Simulation summary

crystal  symmetry  case  theory  remark  result  measured
orthorhombic Sb3AlAs4  #25  -  SevenNet-l3i5 (machine-learned potential)  -  G_VRH 18.50 GPa; VRH-averaged elastic modulus E 46.99 GPa; Voigt-Reuss-Hill Poisson ratio ν_VRH 0.270; longitudinal wave velocity of the polycrystalline aggregate 3.213 km s⁻¹; transverse acoustic velocity vT in polycrystalline form 1.804 km s⁻¹; Debye temperature from elastic constants 203.7 K  -
ordered MoS0.5Se1.5  -  nanosheet, +0.8% uniaxial strain along a shortest lattice vector  DFT-r2SCAN  -  calculated min. direct gap 1.686 eV  -
B3 beryllium selenide  -  +3% shear strain between [110] and [001]  DFT-PBEsol  without LO-TO splitting  highest optical phonon frequency at Γ 519 1/cm  BeSe (F-43m): highest zone-centre phonon 501 cm⁻¹ (film, Raman scattering)
triclinic La3Y3TaNbO14  #1  -  DFT-PBEsol  doubtful  average electron effective mass 1.60 mₑ  -